1. quadruple perovskite Cu<sub>3</sub>CdFe<sub>4</sub>O<sub>12</sub>: r2SCAN+U magnetisation 0.53 T, spin polarisation at Fermi level 100 %
2. YScPtZn [F-43m]: DFT (r2SCAN) electrons per atom (filled shells, Y 4d) 2.5, band centre from the Fermi level (filled shells, Y 4d) -2.51 eV, electrons per atom (filled shells, Sc 3d) 1.8, band centre from the Fermi level (filled shells, Sc 3d) -2.12 eV, electrons per atom (filled shells, Pt 5d) 9.0, band centre from the Fermi level (filled shells, Pt 5d) -3.60 eV
3. Cu5AgAl6 [P2/m]: DFT (r2SCAN) nearest neighbours (Cu–Al) 2.55 Å, nearest neighbours (Ag–Al) 2.68 Å
4. RbPuGeSe4 [P-1]: r2SCAN+rVV10 mean Bader charge (Rb) 0.83 e, mean Bader charge (Pu) 1.77 e, mean Bader charge (Ge) 1.01 e, mean Bader charge (Se) -0.90 e
5. Y<sub>3</sub>RhPt<sub>2</sub>AlSn<sub>2</sub> [Amm2]: DFT (r2SCAN) interband ε2 (3 eV) 17, interband ε2 (5 eV) 8.6
6. BaAgZn<sub>3</sub> [Fmm2]: DFT (r2SCAN) shear modulus 10.4 GPa, Young's modulus 29.0 GPa, Poisson ratio 0.40, density 6.50 g/cm³, hydrostatic bulk modulus 49.1 GPa, universal anisotropy index 9.4
7. HfCoAl<sub>2</sub> [Cmcm]: DFT (r2SCAN) volume 15.2 Å³ per atom
8. Sr<sub>6</sub>Mg<sub>7</sub> [R-3m]: DFT (r2SCAN) mean Bader charge (Sr) 0.89 e, mean Bader charge (Mg) -0.76 e
9. La2Pt4CuZn3 [P-4m2]: DFT (r2SCAN) energy of formation -0.82 eV per atom
10. CdNiIO<sub>6</sub> [P-31c]: DFT (r2SCAN) energy of formation -0.79 eV per atom
11. Sr<sub>3</sub>MoN<sub>4</sub> [C2/c]: DFT (r2SCAN) energy above hull 0.0 meV/atom, cohesive energy 4.90 eV/atom, density 4.58 g/cm³
12. ScPaTe<sub>4</sub> [P2/m]: r2SCAN+rVV10 electrons per atom (filled shells, Sc 3d) 1.7, band centre from the valence band top (filled shells, Sc 3d) -1.68 eV, electrons per atom (filled shells, Pa 6d) 2.9, electrons per atom (filled shells, Pa 5f) 1.6, band centre from the valence band top (filled shells, Pa 5f) -0.95 eV, electrons per atom (filled shells, Te 5s) 1.7
13. orthorhombic perovskite rubidium niobate: DFT (r2SCAN) quadrupole coupling size (Nb) 52.9 MHz, highest NQR line (Nb) 8.57 MHz
14. iron monosilicide [C2/m]: DFT (r2SCAN) elastic constant (C44) 114 GPa, elastic constant (C55) 145 GPa, elastic constant (C66) 158 GPa, elastic constant (C15) -11.9 GPa, elastic constant (C25) 20.7 GPa, elastic constant (C35) -22.7 GPa
15. NiCu3Ga [Cmcm]: DFT (r2SCAN) interband ε2 (3 eV) 10, interband ε2 (5 eV) 7.9
16. TaCoRuSn [F-43m]: DFT (r2SCAN) mean Bader basin volume (Ta) 14.1 Å³, mean Bader basin volume (Co) 12.7 Å³, mean Bader basin volume (Ru) 18.4 Å³, mean Bader basin volume (Sn) 16.6 Å³
17. U<sub>3</sub>Tl<sub>2</sub>Po<sub>6</sub> [C2/m]: r2SCAN+rVV10 states at the Fermi level per eV per atom of its element (U 6d) 0.20, states at the Fermi level per eV per atom of its element (U 5f) 1.20, states at the Fermi level per eV per atom of its element (Tl 6s) 0.001, states at the Fermi level per eV per atom of its element (Tl 6p) 0.032, states at the Fermi level per eV per atom of its element (Po 6p) 0.18
18. SrFeOS [P2<sub>1</sub>/m]: DFT (r2SCAN) elastic constant (C46) -5.0 GPa
19. Li4Ag3CaF12 [Im-3]: DFT (r2SCAN) mean Bader charge (Li) 0.91 e, mean Bader charge (Ag) 1.24 e, mean Bader charge (Ca) 1.74 e, mean Bader charge (F) -0.76 e
20. Ca2CuAu4Ge3 [P-4m2]: DFT (r2SCAN) nearest neighbours (Au–Ge) 2.48 Å, nearest neighbours (Cu–Au) 2.56 Å, nearest neighbours (Ca–Ge) 3.32 Å
21. Rb2SrPu3O12 [P-1]: DFT (r2SCAN) hole mass (at 12° from [1−10]) 8.5 m_e, hole mass (at 17° from [11−1]) 21 m_e
22. VFeNiRu [Pmmm]: DFT (r2SCAN) energy of formation -0.16 eV per atom
23. Cs<sub>3</sub>TaS<sub>4</sub> [Pnma]: r2SCAN + SOC valence spin splitting 0.00 meV, valence spin splitting coefficient α 0.00 eV Å, conduction spin splitting 0.00 meV, conduction spin splitting coefficient α 0.00 eV Å
24. CsCdAuSe<sub>2</sub> [Cmme]: r2SCAN+rVV10 distance to the next valence band 0.11 eV
25. MgPdTeO6 [P-31c]: r2SCAN + SOC r2SCAN gap with the coupling 2.08 eV
26. EuMgRh [P-62m]: DFT (r2SCAN) magnetisation 1.24 T, spin polarisation at Fermi level 51 %
27. Ti3GaH [Pm-3m]: DFT (r2SCAN) mean interband ε2 from 800 to 2500 nm 49
28. orthorhombic zinc monoantimonide [Pbca]: DFT (r2SCAN) hole mass (along c) 0.12 m_e, hole mass (along a) 0.25 m_e, hole mass (along b) 0.51 m_e [experiment: hole mass 0.53 m_e (orthorhombic)]
29. alpha-Hf(HPO<sub>4</sub>)<sub>2</sub>·H<sub>2</sub>O: hybrid DFT (HSE06) calculated least direct gap 7.73 eV, calculated band gap with spin-orbit coupling 7.63 eV, calculated least direct gap with spin-orbit coupling 7.67 eV
30. vanadium tetrafluoride [P2<sub>1</sub>/c]: r2SCAN+U+rVV10 volume 12.1 Å³ per atom [experiment: volume 12.83 Å³/atom (diffraction)]
31. IrPtGa<sub>2</sub> [P4/mmm]: DFT (r2SCAN) (remark: metallic, and in good metals electrons carry most of the heat) bulk over shear modulus 4.57, longitudinal sound speed 4.27 km/s, transverse sound speed 1.76 km/s, mean sound speed 1.99 km/s, Debye temperature 243 K, minimum lattice thermal conductivity 0.73 W/(m K)
32. LaAu<sub>4</sub>Ge<sub>2</sub> [P4<sub>2</sub>/mnm]: DFT (r2SCAN) mean Bader basin volume (La) 21.9 Å³, mean Bader basin volume (Au) 21.1 Å³, mean Bader basin volume (Ge) 16.8 Å³